First-principles data

| crystal | space group | case | functional | remark | result | lab value |
|---|---|---|---|---|---|---|
| C2 Si1 V1 | Pmn2₁ | constrained to the WSiC₂ lattice | GGA-PBEsol | - | net magnetic moment μ 0.1 μB/atom | - |
| ilmenite CdSnO₃ | - | +1.5% [11-20] uniaxial strain, lateral dimensions fixed | DD-r2SCANH | - | calculated minimum direct energy gap 3.684 eV | unstrained CdSnO3 (ilmenite, R-3): band gap = 3.07 eV |
| Se4 W2 Zn1 | Fd-3m | - | PET-MAD-S 1.6 (machine-learned potential) | - | longitudinal sound speed in the polycrystalline material 3.921 km/s; transverse elastic wave velocity in the polycrystal 1.561 km/s; Debye temperature Θ_D from the average sound velocity 191.4 K | - |
| I5 In4 Rb1 | I4/m | +2.25% biaxial strain parallel to (001) | r²SCAN | without LO-TO splitting | ω_max(Γ) 109 cm^-1 | - |
| Zr5Mo | C2/m | - | r2SCAN+SOC | - | mean atomic volume 22 Å3/atom | - |
| O3 Si1 Zn1 | P-1 | - | GGA-PBEsol | doubtful | hole effective mass (harmonic mean over directions) 2.208 m₀ | - |
| As1 Fe3 Pt3 Sb2 | P-6 | - | GGA-PBEsol | - | lowest Γ-point phonon frequency excluding acoustic modes (imaginary reported as negative) -33.01 cm^-1 | - |
| Ga2 S1 Te2 | Cc | - | GGA-PBEsol | doubtful | static relative permittivity 13 | - |
| Ca1 Cu1 F1 Te1 | P4/nmm | -1.5% biaxial strain parallel to (001) | r²SCAN | without LO-TO splitting | ω_max(Γ) 303 cm^-1 | - |
| H1 O2 Ta1 | R3m | - | rVV10 | without LO-TO splitting | ω_max(Γ) 2072 cm^-1 | - |
| KLiCdS2 | I-4m2 | - | GGA-PBEsol | - | C13 12.27 GPa; C33 46.47 GPa; C44 3.36 GPa; ν_VRH 0.329 | - |
| ordered Ba₂Se₀.₅S₂.₅ | Cm | - | r²SCAN | - | mean atomic volume 30 Å3/atom | - |
| L10 FeCo | P4/mmm | - | HSE | - | mean atomic volume 12 Å3/atom | FeCo (Pm-3m): volume = 11.66 Å³/atom (diffraction) |
| Ag1 Cu1 Hg1 Si1 Te4 | I-4 | - | HSE | - | calculated minimum direct energy gap 0.719 eV; hole effective mass (harmonic mean over directions) 0.183 m₀ | - |
| Ag2 In1 Ti1 | F-43m | - | GGA-PBEsol | - | lowest Γ-point phonon frequency excluding acoustic modes (imaginary reported as negative) 122.6 cm^-1; electron-phonon coupling strength λ 0.347; electron mean free path λ (300 K) 4.819 nm | - |
| La1 N1 Sc2 Se2 | P-3m1 | - | GGA-PBEsol | - | mean atomic volume 18 Å3/atom | - |
| ordered CsNa₁.₅Li₀.₅P | Pm | - | WC | - | average electron effective mass 0.14 m₀ | - |
| Al1 Li1 O4 Zn2 | I-42m | - | GGA-PBEsol | - | lowest Γ-point phonon frequency excluding acoustic modes (imaginary reported as negative) 152.6 cm^-1; average electronic part of the relative permittivity 3.596; direction-averaged n(0) 1.897; extraordinary minus ordinary refractive index -0.003 | - |
| Ag1 Pd1 Sc1 | Cmcm | strained +4.5% in shear between [010] and [100] | PET-MAD-S 1.6 (machine-learned potential) | without LO-TO splitting | ω_max(Γ) 227 cm^-1 | - |
| H1 I2 K1 | I4/mcm | +3% biaxial strain parallel to (001) | r2SCAN+D3(BJ)-ATM | - | average electronic part of the relative permittivity 3.235; direction-averaged n(0) 1.799; extraordinary minus ordinary refractive index -0.248 | - |
| Ni1 Si1 Ta1 | F-43m | at 15 GPa | WC | - | mean atomic volume 14 Å3/atom | - |
| As3 Ga3 In3 P1 Sb2 | Cm | - | PET-MAD-S 1.6 (machine-learned potential) | - | Hill-averaged shear modulus G_H 29.26 GPa; Young's modulus E in the Hill approximation 74.51 GPa; maximum zone-centre vibrational frequency of the computational cell 319.9 cm^-1; ΔH_mix relative to In₃Ga₃Sb₂P₄ (Cm) and In₃Ga₃Sb₂As₄ (Cm) 5.211 meV per atom; ν_VRH 0.273; Vickers hardness H_V from an empirical formula 4.418 GPa | - |
| Au1 La1 Pd1 Zn1 | R3m | - | MS1 | - | ΔH_f -0.7 eV/atom | - |
| Mg3BN3 | P4/mmm | +1.2% uniaxial strain along [001] | PET-OMat-S (machine-learned potential) | - | strain energy per atom 0.980 meV per atom; uniaxial stress σ (positive in tension) 2.406 GPa | - |
| Ga5 In2 Sb7 | R3m | - | r2SCAN0+SOC | - | calculated minimum direct energy gap 0.968 eV | - |
| Ge2 Nb2 Ti1 Y1 | P4mm | - | PET-MAD-S 1.6 (machine-learned potential) | doubtful: the cell is unstable against strain in DFT | C11 128.3 GPa; C12 141.0 GPa; C13 64.69 GPa; C33 187.6 GPa; C44 61.46 GPa | - |
| Ta3TiRh2 | P4mm | - | HSE | - | ΔH_f -0.5 eV/atom | - |
| As1 K1 S2 | P-3m1 | - | HSE | without LO-TO splitting | ω_max(Γ) 289 cm^-1 | - |
| Al1 B1 N2 | R3m | strained +2.25% in shear between [1-100] and [0001] | evGW0@r2SCAN | - | calculated minimum direct energy gap 5.461 eV | - |
| Zn4SSe2Te | R3m | - | HISS+SOC | - | calculated band gap E_g 1.4 eV | - |
| Mn2RuSi | F-43m | - | HSE | - | near-Fermi-level density of states (DOS, window half-width ≈ 0.2 eV) 0.188 states/eV per atom; spin polarisation in the vicinity of the Fermi level 85.54 %; largest atomic spin magnetic moment 4.112 μB | - |
| CrB-type ScSi | - | - | r²SCAN | - | electrical resistivity at 300 K 18 μΩ-cm | resistivity = 30 μΩ cm (293 K) |